D022-TiGa3 [I4/mmm], (001) plane strained biaxially by -0.5%
functional: LDA
computed band-gap energy: 0.00 eV
lab value: unstrained TiGa3 (tetragonal, I4/mmm): band gap = 0 eV (a metal, no gap)

shandite-type Rh3Sn2S2
functional: PW91
computed band-gap energy: 0.00 eV

LaBi2O4Cl [P4/mmm], in the YBi2O4Cl lattice
functional: optB88-vdW
computed band-gap energy: 1.16 eV
lab value: unstrained LaBi2O4Cl (P21/c): band gap = 2.79 eV (powder, optical absorption edge)

TiNbMoRh [F-43m]
functional: revPBE
computed band-gap energy: 0.00 eV

B2NP [P3m1], +2.4% [1-100] uniaxial strain
functional: WC
computed band-gap energy: 0.17 eV

SiGe [P-6m2]
functional: PBEsol
computed band-gap energy: 0.26 eV
lab value: Si0.5Ge0.5 (alloy, amorphous): optical gap = 1.43 eV (film, hydrogenated a-Si,Ge:H, about 50 at.% Ge, magnetron sputtered, Tauc plot)

W2BSi [P-6m2]
functional: r2SCAN
computed band-gap energy: 0.00 eV

wurtzite BeS
functional: GW (G0W0 from PBE)
computed band-gap energy: 5.03 eV
lab value: BeS (F-43m): band gap = 5.5 eV